Calculated properties

crystal, space group, experiment, method, remark, result
monoclinic Ag2Cu3InSn2, Pm, -, PET-MAD-S 1.6 (machine-learned potential), -, VRH shear modulus G 18.83 GPa; VRH-averaged elastic modulus E 52.39 GPa; Voigt-Reuss-Hill Poisson ratio ν_VRH 0.391; vL (polycrystal) 3.458 km/s; polycrystalline transverse sound velocity 1.463 km/s; elastic Debye temperature θD 188.3 K
hexagonal TiReTe4, P-6m2, -, DFT-LDA, -, density of states within about 0.2 eV of the Fermi energy 0.739 states/eV per atom
AlN, F-43m, AlN (P63mc): volume 10.43 Å³/atom (diffraction), MEAM (force field), -, atomic volume 10.4 Å^3/atom
rhombohedral LaBiGa2O6, R3, -, GW (G0W0 from PBE), -, computed bandgap 4.33 eV
SnWO5, I4mm, -, r²SCAN, -, atomic volume 18.6 Å^3/atom
cubic CsKS, F-43m, -, DFT-LDA, without LO-TO splitting, highest optical phonon frequency at Γ 160 cm^-1
siderite (iron(II) carbonate), R-3c, "ordered moment 5 μB (calcite type, for Fe, neutron diffraction)", GGA-PBE, not the ground state, largest on-site spin moment 3.717 μ_B
monoclinic InAl3O6, Cm, -, MACE-MPA-0 (machine-learned potential), -, VRH shear modulus G 75.02 GPa; VRH-averaged elastic modulus E 194.9 GPa; Voigt-Reuss-Hill Poisson ratio ν_VRH 0.299; vL (polycrystal) 7.663 km/s; polycrystalline transverse sound velocity 4.105 km/s; elastic Debye temperature θD 615.9 K